{"compound": "rock-salt ScN", "space_group": "Fm-3m", "system": "+0.5% uniaxial strain along [001]", "method": "optB88-vdW", "remark": "without LO-TO splitting", "top optical phonon [cm-1]": 285, "experimental value": "ScN (Fm-3m): highest zone-centre phonon 340.7 cm⁻¹ (film, spectroscopic ellipsometry)"}
{"compound": "Al4NPSb2", "space_group": "No. 160", "method": "r2SCAN", "volume [Å³/atom]": 22}
{"compound": "GaAl2B2N5", "space_group": "No. 8", "system": "[001] axis strained uniaxially by +2%", "method": "PBEsol", "energy relative to the unstrained cell [meV/atom]": 3.594, "uniaxial stress, positive in tension [GPa]": 6.920}
{"compound": "Hf2Ti3SiCN3", "space_group": "No. 44", "method": "PBEsol", "volume [Å³/atom]": 13}
{"compound": "TiSi2", "space_group": "Immm", "method": "PBEsol", "volume [Å³/atom]": 14, "experimental value": "TiSi2 (Fddd): volume 14.14 Å³/atom (diffraction)"}
{"compound": "SnPtTe4", "space_group": "No. 164", "method": "rVV10", "lowest optical phonon at the zone centre (negative if imaginary) [cm⁻¹]": 30.80}
{"compound": "CsCl-type CsBr", "space_group": "Pm-3m", "method": "optB86b-vdW", "remark": "doubtful", "hole mass (harmonic mean over directions) [m_e]": 1.083}
{"compound": "hexagonal MgB2", "method": "PBE", "density [g/cm³]": 2.643, "mean distance to the nearest neighbour [Å]": 2.018, "lattice constant a [Å]": 3.077, "lattice constant c [Å]": 3.520, "mean distance from the Mg site to its 12 nearest neighbours [Å]": 2.501, "experimental value": "density 2.6 g/cm³, a = 3.085, c = 3.52 Å (X-ray diffraction)"}
{"compound": "Pb2ZrTiO6", "space_group": "No. 225", "system": "P = 7.5 GPa", "method": "r2SCAN", "volume [Å³/atom]": 13}
{"compound": "HfSe2", "system": "freestanding sheet, at the lattice parameters of TiSe2", "method": "r2SCAN", "mean distance to the nearest neighbour [Å]": 2.626, "height between the outermost atoms [Å]": 3.272, "mean distance from the Hf site to its 6 nearest neighbours [Å]": 2.626}
{"compound": "VNbSe4", "space_group": "No. 187", "system": "under biaxial strain of +1.6% in the (0001) plane", "method": "PBE+D3(BJ)", "density of states within about 0.2 eV of the Fermi level [states/eV per atom]": 0.578, "spin polarisation near the Fermi level [%]": -18.21, "largest spin moment on one atom [μB]": 0.927, "energy relative to the unstrained cell [meV/atom]": 5.412, "mean in-plane stress, positive in tension [GPa]": 2.822}
{"compound": "Nb2Ti6Si7Ge", "space_group": "No. 47", "method": "LDA", "density of states within about 0.4 eV of the Fermi level [states/eV per atom]": 0.619}
{"compound": "HfTaGe2", "space_group": "No. 123", "method": "PBEsol", "remark": "without LO-TO splitting", "top optical phonon [cm-1]": 260}
{"compound": "SnSiC2", "space_group": "P63mc", "system": "P3m1 order with 50% unlike pairs", "method": "PBEsol", "energy relative to the P3m1 order with 25% unlike pairs [meV/atom]": -8.678}
{"compound": "Co2PF", "space_group": "R-3m", "system": "at 2 GPa", "method": "PBE", "density of states within about 0.2 eV of the Fermi level [states/eV per atom]": 0.698, "mean Fermi velocity [10⁵ m/s]": 2.684}
{"compound": "K2Li2OI2", "space_group": "No. 139", "method": "PBEsol", "mean electron mass [m_e]": 0.34}
{"compound": "Ge4SiC3", "space_group": "P3m1", "system": "at 1.5 GPa", "method": "PBE", "volume [Å³/atom]": 14}
{"compound": "Nb3CS2", "space_group": "No. 164", "system": "P = 12 GPa", "method": "PBEsol", "density of states within about 0.4 eV of the Fermi level [states/eV per atom]": 0.652}
{"compound": "ZrSiO4", "space_group": "P4/nbm", "system": "+3% shear strain between [100] and [001]", "method": "r2SCAN", "mean distance to the nearest neighbour [Å]": 1.748, "shortest distance from Si to its first shell of neighbours [Å]": 1.657, "longest distance from Si to its first shell of neighbours [Å]": 1.665}
{"compound": "α-PbO2-type TiO2", "system": "[010] axis strained uniaxially by +1%", "method": "GFN1-xTB (tight binding)", "volume [Å³/atom]": 9, "experimental value": "unstrained TiO2 (P42/mnm): volume 10.41 Å³/atom (diffraction)"}
{"compound": "GeHf3O8", "space_group": "No. 12", "method": "PBE", "volume [Å³/atom]": 12}
{"compound": "Li2GaAlO4", "space_group": "Pc", "method": "MACE-MPA-0+D3(BJ) (machine-learned potential)", "volume [Å³/atom]": 11}
{"compound": "Li3VO4", "space_group": "No. 31", "system": "P = 6 GPa", "method": "PBE", "remark": "doubtful", "hole mass (harmonic mean over directions) [m_e]": 3.138}
{"compound": "Rb2Co3SnF12", "space_group": "R-3m", "method": "PBE+U", "lattice constant a [Å]": 7.420, "lattice constant c [Å]": 19.48}
{"compound": "CsCl-type LiMg", "method": "PBE+D3(BJ)", "volume [Å³/atom]": 19}
{"compound": "HfNiGe", "space_group": "No. 129", "method": "RPBE", "density of states within about 0.2 eV of the Fermi level [states/eV per atom]": 0.449}
{"compound": "rock-salt ZrN", "method": "LDA", "remark": "without LO-TO splitting", "top optical phonon [cm-1]": 507}
{"compound": "NbWMo2Se8", "space_group": "No. 156", "system": "ε_biax = -3% in the (0001) plane, all other strains zero", "method": "PBE+D3(BJ)", "density of states within about 0.4 eV of the Fermi level [states/eV per atom]": 0.249, "energy relative to the unstrained cell [meV/atom]": 27.34, "mean in-plane stress, positive in tension [GPa]": -7.505}
{"compound": "TiCrCN", "space_group": "No. 123", "method": "MACE-MPA-0 (machine-learned potential)", "remark": "not the ground state", "volume [Å³/atom]": 9}
{"compound": "HfZr3O8", "space_group": "No. 25", "system": "under biaxial strain of +0.8% in the (100) plane", "method": "r2SCAN", "energy relative to the unstrained cell [meV/atom]": 1.090, "mean in-plane stress, positive in tension [GPa]": 2.252}
{"compound": "Ti2HgC2", "space_group": "No. 99", "system": "at the lattice parameters of Ti2HgN2", "method": "PBE", "calculated band gap [eV]": 0.0}
{"compound": "BiAs", "space_group": "No. 194", "method": "revPBE", "volume [Å³/atom]": 28}